DFT results

compound  space group  observed  theory  remark  result
AlTe  P63/mmc, No. 194  -  r2SCAN+rVV10  -  a-axis lattice thermal conductivity at 300 K (r2SCAN, phonon BTE) 24.10 W/m-K; b-axis lattice thermal conductivity at 300 K from the Boltzmann transport equation with r2SCAN 24.10 W/m-K; lattice thermal conductivity κ_L in the c direction at 300 K from the phonon BTE with the r2SCAN functional 1.75 W/m-K; phonon mean-free-path at a normalised accumulated thermal conductivity of 0.5 at 300 K (Peierls–Boltzmann equation, r²SCAN) 100.8 nm; directionally averaged lattice thermal conductivity κ_l at 300 K for a monoisotopic composition (Peierls–Boltzmann equation, r2SCAN) 18.78 W/m-K; r2SCAN BTE 4ph share of heat-carrying phonon scattering at T = 300 K 16.0 %
Rh2Sn3S3  R-3, No. 148  -  r2SCAN+rVV10  -  a-axis lattice thermal conductivity at 300 K (r2SCAN, phonon BTE) 9.56 W/m-K; b-axis lattice thermal conductivity at 300 K from the Boltzmann transport equation with r2SCAN 9.56 W/m-K; lattice thermal conductivity κ_L in the c direction at 300 K from the phonon BTE with the r2SCAN functional 10.83 W/m-K; phonon mean-free-path at a normalised accumulated thermal conductivity of 0.5 at 300 K (Peierls–Boltzmann equation, r²SCAN) 218.3 nm; directionally averaged lattice thermal conductivity κ_l at 300 K for a monoisotopic composition (Peierls–Boltzmann equation, r2SCAN) 10.16 W/m-K; r2SCAN BTE 4ph share of heat-carrying phonon scattering at T = 300 K 2.9 %
SrPo  Fm-3m  -  r2SCAN  -  a-axis lattice thermal conductivity at 300 K (r2SCAN, phonon BTE) 6.29 W/m-K; b-axis lattice thermal conductivity at 300 K from the Boltzmann transport equation with r2SCAN 6.29 W/m-K; lattice thermal conductivity κ_L in the c direction at 300 K from the phonon BTE with the r2SCAN functional 6.29 W/m-K; phonon mean-free-path at a normalised accumulated thermal conductivity of 0.5 at 300 K (Peierls–Boltzmann equation, r²SCAN) 30.9 nm; directionally averaged lattice thermal conductivity κ_l at 300 K for a monoisotopic composition (Peierls–Boltzmann equation, r2SCAN) 6.30 W/m-K; r2SCAN BTE 4ph share of heat-carrying phonon scattering at T = 300 K 14.8 %
Mn3CrSe6  R-3  -  r2SCAN  without scattering by electrons or spins; metallic, and in good metals electrons carry most of the heat; the lattice part leaves out scattering by electrons, so may be too high  a-axis lattice thermal conductivity at 300 K (r2SCAN, phonon BTE) 2.12 W/m-K; b-axis lattice thermal conductivity at 300 K from the Boltzmann transport equation with r2SCAN 2.12 W/m-K; lattice thermal conductivity κ_L in the c direction at 300 K from the phonon BTE with the r2SCAN functional 1.70 W/m-K; directionally averaged lattice thermal conductivity κ_l at 300 K for a monoisotopic composition (Peierls–Boltzmann equation, r2SCAN) 2.00 W/m-K; highest principal lattice thermal conductivity (LTC) at 300 K from an r2SCAN phonon BTE calculation 2.12 W/m-K
FeB2  Pnma, No. 62  -  r2SCAN  -  a-axis lattice thermal conductivity at 300 K (r2SCAN, phonon BTE) 50.54 W/m-K; b-axis lattice thermal conductivity at 300 K from the Boltzmann transport equation with r2SCAN 56.94 W/m-K; lattice thermal conductivity κ_L in the c direction at 300 K from the phonon BTE with the r2SCAN functional 51.65 W/m-K; phonon mean-free-path at a normalised accumulated thermal conductivity of 0.5 at 300 K (Peierls–Boltzmann equation, r²SCAN) 79.5 nm; directionally averaged lattice thermal conductivity κ_l at 300 K for a monoisotopic composition (Peierls–Boltzmann equation, r2SCAN) 55.82 W/m-K; r2SCAN BTE 4ph share of heat-carrying phonon scattering at T = 300 K 2.0 %
NdMoO4Br  P-1, No. 2  -  r2SCAN  -  a-axis lattice thermal conductivity at 300 K (r2SCAN, phonon BTE) 1.09 W/m-K; b-axis lattice thermal conductivity at 300 K from the Boltzmann transport equation with r2SCAN 0.89 W/m-K; lattice thermal conductivity κ_L in the c direction at 300 K from the phonon BTE with the r2SCAN functional 1.21 W/m-K; phonon mean-free-path at a normalised accumulated thermal conductivity of 0.5 at 300 K (Peierls–Boltzmann equation, r²SCAN) 7.3 nm; directionally averaged lattice thermal conductivity κ_l at 300 K for a monoisotopic composition (Peierls–Boltzmann equation, r2SCAN) 1.13 W/m-K; r2SCAN BTE 4ph share of heat-carrying phonon scattering at T = 300 K 25.0 %
BaSb2O6  Cmcm, No. 63  -  r2SCAN  -  a-axis lattice thermal conductivity at 300 K (r2SCAN, phonon BTE) 9.00 W/m-K; b-axis lattice thermal conductivity at 300 K from the Boltzmann transport equation with r2SCAN 4.90 W/m-K; lattice thermal conductivity κ_L in the c direction at 300 K from the phonon BTE with the r2SCAN functional 4.82 W/m-K; phonon mean-free-path at a normalised accumulated thermal conductivity of 0.5 at 300 K (Peierls–Boltzmann equation, r²SCAN) 41.2 nm; directionally averaged lattice thermal conductivity κ_l at 300 K for a monoisotopic composition (Peierls–Boltzmann equation, r2SCAN) 6.27 W/m-K; r2SCAN BTE 4ph share of heat-carrying phonon scattering at T = 300 K 7.3 %
GaAl2N3  Cm, No. 8  -  r2SCAN  -  a-axis lattice thermal conductivity at 300 K (r2SCAN, phonon BTE) 110.27 W/m-K; b-axis lattice thermal conductivity at 300 K from the Boltzmann transport equation with r2SCAN 156.20 W/m-K; lattice thermal conductivity κ_L in the c direction at 300 K from the phonon BTE with the r2SCAN functional 116.45 W/m-K; phonon mean-free-path at a normalised accumulated thermal conductivity of 0.5 at 300 K (Peierls–Boltzmann equation, r²SCAN) 622.1 nm; directionally averaged lattice thermal conductivity κ_l at 300 K for a monoisotopic composition (Peierls–Boltzmann equation, r2SCAN) 134.66 W/m-K; r2SCAN BTE 4ph share of heat-carrying phonon scattering at T = 300 K 1.9 %
Al2SiS  I-42d  -  r2SCAN  -  a-axis lattice thermal conductivity at 300 K (r2SCAN, phonon BTE) 24.13 W/m-K; b-axis lattice thermal conductivity at 300 K from the Boltzmann transport equation with r2SCAN 24.13 W/m-K; lattice thermal conductivity κ_L in the c direction at 300 K from the phonon BTE with the r2SCAN functional 23.68 W/m-K; phonon mean-free-path at a normalised accumulated thermal conductivity of 0.5 at 300 K (Peierls–Boltzmann equation, r²SCAN) 110.3 nm; directionally averaged lattice thermal conductivity κ_l at 300 K for a monoisotopic composition (Peierls–Boltzmann equation, r2SCAN) 24.15 W/m-K; r2SCAN BTE 4ph share of heat-carrying phonon scattering at T = 300 K 7.8 %
Cd3ZnSe4  P-43m, No. 215  -  r2SCAN+rVV10  -  a-axis lattice thermal conductivity at 300 K (r2SCAN, phonon BTE) 4.99 W/m-K; b-axis lattice thermal conductivity at 300 K from the Boltzmann transport equation with r2SCAN 4.99 W/m-K; lattice thermal conductivity κ_L in the c direction at 300 K from the phonon BTE with the r2SCAN functional 4.99 W/m-K; phonon mean-free-path at a normalised accumulated thermal conductivity of 0.5 at 300 K (Peierls–Boltzmann equation, r²SCAN) 104.6 nm; directionally averaged lattice thermal conductivity κ_l at 300 K for a monoisotopic composition (Peierls–Boltzmann equation, r2SCAN) 5.06 W/m-K; r2SCAN BTE 4ph share of heat-carrying phonon scattering at T = 300 K 27.6 %
BaCu2Se2  Pnma, No. 62  thermal conductivity 0.68 W/(m K) (polycrystal, 94% dense, 295 K, laser flash)  r2SCAN+rVV10  -  a-axis lattice thermal conductivity at 300 K (r2SCAN, phonon BTE) 0.75 W/m-K; b-axis lattice thermal conductivity at 300 K from the Boltzmann transport equation with r2SCAN 1.01 W/m-K; lattice thermal conductivity κ_L in the c direction at 300 K from the phonon BTE with the r2SCAN functional 0.81 W/m-K; phonon mean-free-path at a normalised accumulated thermal conductivity of 0.5 at 300 K (Peierls–Boltzmann equation, r²SCAN) 13.4 nm; directionally averaged lattice thermal conductivity κ_l at 300 K for a monoisotopic composition (Peierls–Boltzmann equation, r2SCAN) 0.86 W/m-K; r2SCAN BTE 4ph share of heat-carrying phonon scattering at T = 300 K 14.0 %
BeCdPb2As4  I-42m  -  r2SCAN+rVV10  without scattering by electrons; metallic, and in good metals electrons carry most of the heat; the lattice part leaves out scattering by electrons, so may be too high  a-axis lattice thermal conductivity at 300 K (r2SCAN, phonon BTE) 10.07 W/m-K; b-axis lattice thermal conductivity at 300 K from the Boltzmann transport equation with r2SCAN 10.07 W/m-K; lattice thermal conductivity κ_L in the c direction at 300 K from the phonon BTE with the r2SCAN functional 8.79 W/m-K; directionally averaged lattice thermal conductivity κ_l at 300 K for a monoisotopic composition (Peierls–Boltzmann equation, r2SCAN) 9.73 W/m-K; highest principal lattice thermal conductivity (LTC) at 300 K from an r2SCAN phonon BTE calculation 10.07 W/m-K
Bi2NiO6  P42/mnm, No. 136  -  r2SCAN  without scattering by electrons or spins  a-axis lattice thermal conductivity at 300 K (r2SCAN, phonon BTE) 9.66 W/m-K; b-axis lattice thermal conductivity at 300 K from the Boltzmann transport equation with r2SCAN 9.66 W/m-K; lattice thermal conductivity κ_L in the c direction at 300 K from the phonon BTE with the r2SCAN functional 10.02 W/m-K; directionally averaged lattice thermal conductivity κ_l at 300 K for a monoisotopic composition (Peierls–Boltzmann equation, r2SCAN) 9.80 W/m-K; highest principal lattice thermal conductivity (LTC) at 300 K from an r2SCAN phonon BTE calculation 10.02 W/m-K
TlPt2Se3  P-3m1, No. 164  -  r2SCAN+rVV10  -  a-axis lattice thermal conductivity at 300 K (r2SCAN, phonon BTE) 4.23 W/m-K; b-axis lattice thermal conductivity at 300 K from the Boltzmann transport equation with r2SCAN 4.23 W/m-K; lattice thermal conductivity κ_L in the c direction at 300 K from the phonon BTE with the r2SCAN functional 0.74 W/m-K; phonon mean-free-path at a normalised accumulated thermal conductivity of 0.5 at 300 K (Peierls–Boltzmann equation, r²SCAN) 37.8 nm; directionally averaged lattice thermal conductivity κ_l at 300 K for a monoisotopic composition (Peierls–Boltzmann equation, r2SCAN) 3.19 W/m-K; r2SCAN BTE 4ph share of heat-carrying phonon scattering at T = 300 K 8.9 %
Cd6SnO8  Fm-3m, No. 225  -  r2SCAN  -  a-axis lattice thermal conductivity at 300 K (r2SCAN, phonon BTE) 4.28 W/m-K; b-axis lattice thermal conductivity at 300 K from the Boltzmann transport equation with r2SCAN 4.28 W/m-K; lattice thermal conductivity κ_L in the c direction at 300 K from the phonon BTE with the r2SCAN functional 4.28 W/m-K; phonon mean-free-path at a normalised accumulated thermal conductivity of 0.5 at 300 K (Peierls–Boltzmann equation, r²SCAN) 48.7 nm; directionally averaged lattice thermal conductivity κ_l at 300 K for a monoisotopic composition (Peierls–Boltzmann equation, r2SCAN) 4.31 W/m-K; r2SCAN BTE 4ph share of heat-carrying phonon scattering at T = 300 K 9.6 %
MgZnO2  P3m1  -  r2SCAN  -  a-axis lattice thermal conductivity at 300 K (r2SCAN, phonon BTE) 51.32 W/m-K; b-axis lattice thermal conductivity at 300 K from the Boltzmann transport equation with r2SCAN 51.32 W/m-K; lattice thermal conductivity κ_L in the c direction at 300 K from the phonon BTE with the r2SCAN functional 36.08 W/m-K; phonon mean-free-path at a normalised accumulated thermal conductivity of 0.5 at 300 K (Peierls–Boltzmann equation, r²SCAN) 85.3 nm; directionally averaged lattice thermal conductivity κ_l at 300 K for a monoisotopic composition (Peierls–Boltzmann equation, r2SCAN) 50.38 W/m-K; r2SCAN BTE 4ph share of heat-carrying phonon scattering at T = 300 K 7.0 %
Ca2V2O7  P-1, No. 2  -  r2SCAN  -  a-axis lattice thermal conductivity at 300 K (r2SCAN, phonon BTE) 1.63 W/m-K; b-axis lattice thermal conductivity at 300 K from the Boltzmann transport equation with r2SCAN 1.24 W/m-K; lattice thermal conductivity κ_L in the c direction at 300 K from the phonon BTE with the r2SCAN functional 1.41 W/m-K; phonon mean-free-path at a normalised accumulated thermal conductivity of 0.5 at 300 K (Peierls–Boltzmann equation, r²SCAN) 5.0 nm; directionally averaged lattice thermal conductivity κ_l at 300 K for a monoisotopic composition (Peierls–Boltzmann equation, r2SCAN) 1.43 W/m-K; r2SCAN BTE 4ph share of heat-carrying phonon scattering at T = 300 K 15.4 %
RaSc2F8  C2/m, No. 12  -  r2SCAN  -  a-axis lattice thermal conductivity at 300 K (r2SCAN, phonon BTE) 2.69 W/m-K; b-axis lattice thermal conductivity at 300 K from the Boltzmann transport equation with r2SCAN 2.12 W/m-K; lattice thermal conductivity κ_L in the c direction at 300 K from the phonon BTE with the r2SCAN functional 2.93 W/m-K; phonon mean-free-path at a normalised accumulated thermal conductivity of 0.5 at 300 K (Peierls–Boltzmann equation, r²SCAN) 8.4 nm; directionally averaged lattice thermal conductivity κ_l at 300 K for a monoisotopic composition (Peierls–Boltzmann equation, r2SCAN) 2.56 W/m-K; r2SCAN BTE 4ph share of heat-carrying phonon scattering at T = 300 K 6.0 %
β-V2O5  -  V2O5 (Pmmn): thermal conductivity 4.4 W/(m K) (298 K)  r2SCAN+rVV10  -  a-axis lattice thermal conductivity at 300 K (r2SCAN, phonon BTE) 6.67 W/m-K; b-axis lattice thermal conductivity at 300 K from the Boltzmann transport equation with r2SCAN 11.70 W/m-K; lattice thermal conductivity κ_L in the c direction at 300 K from the phonon BTE with the r2SCAN functional 2.20 W/m-K; phonon mean-free-path at a normalised accumulated thermal conductivity of 0.5 at 300 K (Peierls–Boltzmann equation, r²SCAN) 18.7 nm; directionally averaged lattice thermal conductivity κ_l at 300 K for a monoisotopic composition (Peierls–Boltzmann equation, r2SCAN) 6.86 W/m-K; r2SCAN BTE 4ph share of heat-carrying phonon scattering at T = 300 K 7.9 %
YSc3S6  R-3, No. 148  -  r2SCAN+rVV10  -  a-axis lattice thermal conductivity at 300 K (r2SCAN, phonon BTE) 3.08 W/m-K; b-axis lattice thermal conductivity at 300 K from the Boltzmann transport equation with r2SCAN 3.08 W/m-K; lattice thermal conductivity κ_L in the c direction at 300 K from the phonon BTE with the r2SCAN functional 3.47 W/m-K; phonon mean-free-path at a normalised accumulated thermal conductivity of 0.5 at 300 K (Peierls–Boltzmann equation, r²SCAN) 68.5 nm; directionally averaged lattice thermal conductivity κ_l at 300 K for a monoisotopic composition (Peierls–Boltzmann equation, r2SCAN) 3.21 W/m-K; r2SCAN BTE 4ph share of heat-carrying phonon scattering at T = 300 K 6.5 %
In4AsP3  Amm2  -  r2SCAN+rVV10  -  a-axis lattice thermal conductivity at 300 K (r2SCAN, phonon BTE) 36.38 W/m-K; b-axis lattice thermal conductivity at 300 K from the Boltzmann transport equation with r2SCAN 32.73 W/m-K; lattice thermal conductivity κ_L in the c direction at 300 K from the phonon BTE with the r2SCAN functional 32.59 W/m-K; phonon mean-free-path at a normalised accumulated thermal conductivity of 0.5 at 300 K (Peierls–Boltzmann equation, r²SCAN) 570.9 nm; directionally averaged lattice thermal conductivity κ_l at 300 K for a monoisotopic composition (Peierls–Boltzmann equation, r2SCAN) 34.01 W/m-K; r2SCAN BTE 4ph share of heat-carrying phonon scattering at T = 300 K 31.0 %
Cu2HgSiTe3Se  Cm, No. 8  -  r2SCAN+rVV10  -  a-axis lattice thermal conductivity at 300 K (r2SCAN, phonon BTE) 1.84 W/m-K; b-axis lattice thermal conductivity at 300 K from the Boltzmann transport equation with r2SCAN 1.79 W/m-K; lattice thermal conductivity κ_L in the c direction at 300 K from the phonon BTE with the r2SCAN functional 1.62 W/m-K; phonon mean-free-path at a normalised accumulated thermal conductivity of 0.5 at 300 K (Peierls–Boltzmann equation, r²SCAN) 52.3 nm; directionally averaged lattice thermal conductivity κ_l at 300 K for a monoisotopic composition (Peierls–Boltzmann equation, r2SCAN) 1.72 W/m-K; r2SCAN BTE 4ph share of heat-carrying phonon scattering at T = 300 K 21.7 %
MgBeSn2P4  I-4, No. 82  -  r2SCAN  -  a-axis lattice thermal conductivity at 300 K (r2SCAN, phonon BTE) 20.88 W/m-K; b-axis lattice thermal conductivity at 300 K from the Boltzmann transport equation with r2SCAN 20.88 W/m-K; lattice thermal conductivity κ_L in the c direction at 300 K from the phonon BTE with the r2SCAN functional 20.14 W/m-K; phonon mean-free-path at a normalised accumulated thermal conductivity of 0.5 at 300 K (Peierls–Boltzmann equation, r²SCAN) 276.9 nm; directionally averaged lattice thermal conductivity κ_l at 300 K for a monoisotopic composition (Peierls–Boltzmann equation, r2SCAN) 22.50 W/m-K; r2SCAN BTE 4ph share of heat-carrying phonon scattering at T = 300 K 6.5 %
Ba3(BO3)P  P63/mmc, No. 194  -  r2SCAN+rVV10  -  a-axis lattice thermal conductivity at 300 K (r2SCAN, phonon BTE) 2.15 W/m-K; b-axis lattice thermal conductivity at 300 K from the Boltzmann transport equation with r2SCAN 2.15 W/m-K; lattice thermal conductivity κ_L in the c direction at 300 K from the phonon BTE with the r2SCAN functional 1.71 W/m-K; phonon mean-free-path at a normalised accumulated thermal conductivity of 0.5 at 300 K (Peierls–Boltzmann equation, r²SCAN) 30.6 nm; directionally averaged lattice thermal conductivity κ_l at 300 K for a monoisotopic composition (Peierls–Boltzmann equation, r2SCAN) 2.06 W/m-K; r2SCAN BTE 4ph share of heat-carrying phonon scattering at T = 300 K 9.4 %